Simulation summary

- W2Mo5N7 (tungsten molybdenum nitride) (No. 187), +3% biaxial strain in the (0001) plane, other dimensions held: DFT-PBEsol density of states N(E) averaged over approximately E_F ± 0.4 eV 0.600 states/eV per atom, strain-induced change in total energy 44.19 meV per atom, mean in-plane stress (negative in compression) 22.24 GPa
- ZrS2, sheet, +2% biaxial strain in its plane: MACE-MPA-0 (machine-learned potential) frequency of the lowest Γ-point optical mode (negative values denote imaginary frequencies) 148.5 1/cm
- ZrSn3S4Se4 (P3m1): optB86b-vdW (remark: doubtful: it includes the strain energy of another functional's geometry) formation energy from the elements -0.7 eV/atom
- AlBP2 (P3m1): HSE03 computed minimum direct energy gap 1.815 eV
- L21 TiCo2Sn: MACE-MPA-0 (machine-learned potential) atomic volume 14 Å3/atom [measured: volume = 14.02 Å³/atom (diffraction)]
- CaMgGe2Si2 (No. 160), -4.5% uniaxial strain along [1-100]: DFT-r2SCAN density of states N(E) averaged over approximately E_F ± 0.2 eV 0.161 states/eV per atom
- ordered HfSn0.5Si0.5O4 (No. 35): PW91 directionally averaged hole effective mass (harmonic mean) 2.047 m_e
- ordered AgCd0.5Mg0.5 (No. 25), on the lattice of Ag2CdTl: DFT-PBE mean NN distance 3.012 Å, avg. NN distance at the Mg site (12 neighbors) 3.130 Å
- BiPb2TaO6 (bismuth lead tantalum oxide) (No. 225): DFT-r2SCAN electron effective mass 0.35 m_e
- hafnium(IV) silicate (No. 187): HSE06@PBE computed E_gap 6.4 eV [measured: HfSiO4 (amorphous): band gap = 6.0 eV]
- TlI, sheet, +0.5% biaxial strain in its plane: HSE06@PBE ionization energy 5.8 eV
- Ta2NS (No. 38), -2.4% uniaxial strain along [010]: DFT-PBE density of states N(E) averaged over approximately E_F ± 0.4 eV 0.412 states/eV per atom
- AuBiH4 (gold bismuth hydride) (No. 65): r²SCAN+D3(BJ) formation energy from the elements 0.5 eV/atom
- HgCl (I4/mmm): DFT-r2SCAN directionally averaged hole effective mass (harmonic mean) 1.230 m_e
- intermetallic TiMoCoAl (No. 47), -1.5% biaxial strain in the (010) plane: r²SCAN+rVV10 computed E_gap 0.0 eV
- Pt2GeSi (Pmn21), -0.5% biaxial strain in the (010) plane: SevenNet-l3i5 (machine-learned potential) atomic volume 16 Å3/atom
- PtNi3Si4 (Cmc21): rSCAN density of states N(E) averaged over approximately E_F ± 0.4 eV 0.272 states/eV per atom
- 8H-carborundum (No. 186): DFT-PBEsol atomic volume 10 Å3/atom [measured: volume = 10.34 Å³/atom (8-layer polytype, diffraction)]
- lithium magnesium borate (No. 15): DFT-PBEsol crystal density 2.770 g/cm3, mean NN distance 1.606 Å, unit-cell edge length a 4.683 Å, lattice constant b 9.062 Å, length of lattice vector c 5.376 Å, conventional unit cell angle β 108.8 degrees
- Sr2NbTiO6 (strontium niobium titanium oxide) (No. 123): DFT-r2SCAN (remark: doubtful) formation energy from the elements -3.3 eV/atom
- ordered CdS0.5Se0.5 (No. 186): Stillinger-Weber (force field) atomic volume 26 Å3/atom
- LiCrS2 (lithium chromium sulfide) (No. 164): rev-vdW-DF2 maximum site-projected spin moment 2.868 μ_B [measured: ordered moment = 2.26 μB (for Cr, powder neutron diffraction)]
- gamma-titanium monoaluminide, -2.4% biaxial strain in the (100) plane: MACE-MPA-0 (machine-learned potential) strain-induced change in total energy 15.19 meV per atom, mean in-plane stress (negative in compression) -6.391 GPa
- Y3Ni13B2 (yttrium nickel boride) (No. 191), at 4.5 GPa: DFT-PBEsol atomic volume 12 Å3/atom
- SnSSe, atomically thin sheet: DFT-PBEsol (remark: without LO-TO splitting) highest Γ-point phonon frequency 339 1/cm
- intermetallic FeCoPd (No. 156): EAM (force field) bulk modulus B 165 GPa
- ordered YGa0.5Al0.5N2 (No. 156), at 3 GPa: PET-OMat-S (machine-learned potential) (remark: without LO-TO splitting) highest Γ-point phonon frequency 757 1/cm
- ordered Hf0.25Zr0.25Ti0.5Si (No. 6), +3% uniaxial strain along [001]: DFT-r2SCAN density of states N(E) averaged over approximately E_F ± 0.2 eV 0.295 states/eV per atom
- ordered Ge1.5Si1.5N4 (No. 174): DFT (LDA) electron effective mass 0.37 m_e
- CaCuGeSe3 (No. 174): DFT-PBE density of states N(E) averaged over approximately E_F ± 0.2 eV 0.355 states/eV per atom
- MnCo2 (P-3m1), +2% uniaxial strain along [1-100]: DFT-r2SCAN density of states N(E) averaged over approximately E_F ± 0.2 eV 1.522 states/eV per atom, mean carrier speed at the Fermi energy 2.894 10⁵ m/s
- Ti4GaAl3 (Pmmm): MACE-MPA-0 (machine-learned potential) Voigt–Reuss–Hill shear modulus 71.09 GPa, isotropic Young's modulus in the Voigt–Reuss–Hill (VRH) scheme 179.1 GPa